Calculated properties

Q: What does HSE06+D3 give for Sn4GeS4Se6 in P3m1 (+1.2% uniaxial strain along [0001])?
A: The cell volume per atom is 25 Å3/atom.

Q: What does LDA give for PdO2F2 in P-1, triclinic (remark: doubtful: it relaxed to a cell whose proportions differ from the given one's by over 8%)?
A: The cell volume per atom is 11 Å3/atom.

Q: What does PBEsol give for Ag2SiSe3 in Cc, monoclinic (at 3 GPa)?
A: The cell volume per atom is 21 Å3/atom.

Task: estimate the rev-vdW-DF2 result for Ga2In4Se5S in P3m1, trigonal (under uniaxial strain of -1.2% in the [1-100] direction).
Answer: cell volume per atom 27 Å3/atom

Q: What does PET-OMAD-S (machine-learned potential) give for Al4Li3RbH4 in Pm, monoclinic?
A: The cell volume per atom is 19 Å3/atom.

Q: What does HSE06+D3 give for C14H14N4O6 in P-1, triclinic (under uniaxial strain of +1.2% in the [010] direction)?
A: The cell volume per atom is 9 Å3/atom.
As measured, unstrained C14H14N4O6 (P-1) has a volume of 9.09 Å³/atom (100 K, diffraction).

Task: estimate the GFN1-xTB (tight binding) result for InGa6N7 in R3m.
Answer: cell volume per atom 13 Å3/atom

Task: estimate the r2SCAN result for Au5Pt in P-62m, hexagonal (under uniaxial strain of -3% in the [1-100] direction).
Answer: cell volume per atom 17 Å3/atom